Calculated properties

* IrCoNiSi6 in I4mm: DFT (PBE) mean atomic volume 13.9 A^3/atom
* zinc-blende GaN in F-43m: DFT-LDA mean atomic volume 11.0 A^3/atom; vs measured: GaN (P63mc): volume = 11.52 Å³/atom (diffraction)
* cubic LaCe7 in Fm-3m: DFT (PBEsol) mean atomic volume 24.6 A^3/atom
* cubic HfSc3N4 in Pm-3m: PET-MAD-S 1.6 (machine-learned potential) mean atomic volume 11.3 A^3/atom
* 2H-tantalum(IV) sulfide in P63/mmc: PBE+D3(BJ) mean atomic volume 18.9 A^3/atom; vs measured: volume = 19.18 Å³/atom (diffraction)
* cadmium(II) telluride: DFT (PBEsol) mean atomic volume 34.2 A^3/atom; vs measured: volume = 34.01 Å³/atom (diffraction)
* orthorhombic HfVO4 in Cmmm: DFT (PBEsol) mean atomic volume 11.1 A^3/atom
* InGaS2 in R3m: DFT-LDA mean atomic volume 22.6 A^3/atom
* trigonal ordered In0.5Al0.5N in P3m1: DFT (PBE) mean atomic volume 13.2 A^3/atom
* GaAlPSb in P3m1: DFT (PBEsol) mean atomic volume 24.5 A^3/atom
* monoclinic In5GaSe6 in Cm: PET-MAD-S 1.6+D3(BJ) (machine-learned potential) mean atomic volume 28.5 A^3/atom
* tetragonal MoGeSi in I4mm: PET-OMat-S (machine-learned potential) mean atomic volume 14.4 A^3/atom
* tetragonal CsK3Li2La2Cl12 in P-4m2: DFT (PBE) mean atomic volume 30.6 A^3/atom
* rhombohedral GaInO3 in R-3: MACE-MPA-0+D3(BJ) (machine-learned potential) mean atomic volume 11.3 A^3/atom; vs measured: GaInO3 (P63/mmc): volume = 11.42 Å³/atom (diffraction)
* KYF2I2 in R3m: PBE+D3(BJ) mean atomic volume 27.2 A^3/atom
* CdIn2Se4 in Aem2: PET-MAD-S 1.6+D3(BJ) (machine-learned potential) mean atomic volume 28.6 A^3/atom